cubic CsPbCl3 (Pm-3m): theory against experiment

Bulk modulus: calculated: HSEsol 25.1 GPa; rev-vdW-DF2 24.5 GPa; DFT (LDA) 29.74 GPa; PET-OMAD-S (machine-learned potential) 25.27 GPa; SCAN 25.2 GPa; PBE0 22.9 GPa; vdW-DF2 22.4 GPa; MS2 24.8 GPa; DFT-PBE 21.85 GPa; optB88-vdW 25.2 GPa; RPA, on the r2SCAN+rVV10 structure 26.5 GPa; hybrid DFT (HSE06) 22.8 GPa; PBE+D3(BJ) 24.01 GPa; vdW-DF-cx 24.1 GPa | expt.: 20.5 GPa (cubic perovskite, 323 K, adiabatic, from single-crystal constants, pulse ultrasonic elastic constants)
Debye temperature: calculated: r2SCAN+rVV10 165 K; RPBE 148.9 K; DFT-PBEsol 157.2 K; MS2 160.3 K; PET-OMAD-S+D3(BJ) (machine-learned potential) 155.6 K; PBE+D3(BJ) 161.6 K; vdW-DF2 163.6 K; MACE-MPA-0 (machine-learned potential) 157.3 K; PBE+D3 173.7 K; DFT (LDA) 162.2 K; PET-OMat-S (machine-learned potential) 153.4 K; DFT (r2SCAN) 161.5 K; PET-OMAD-S (machine-learned potential) 156.2 K; DFT-PBE 153.3 K | expt.: 119 K (cubic perovskite, single crystal, 323 K, from elastic constants, isotropic Hill average from single-crystal elastic constants, ultrasonic pulse)
Volume: calculated: DFT-PBE 37.66 Å³/atom; AM05 36.37 Å³/atom; rVV10 36.57 Å³/atom; vdW-DF2 38.94 Å³/atom; DFT-PBEsol 35.41 Å³/atom; RPBE 40.22 Å³/atom; DFT (r2SCAN) 36.53 Å³/atom; DFT (LDA) 33.53 Å³/atom; hybrid DFT (HSE06) 37.06 Å³/atom; MACE-MPA-0+D3(BJ) (machine-learned potential) 36.76 Å³/atom; PBEsol+D3(BJ) 34.74 Å³/atom; PBE0 37.14 Å³/atom; MS2 36.24 Å³/atom; revPBE+D3 37.14 Å³/atom | expt.: 35.22 Å³/atom (diffraction)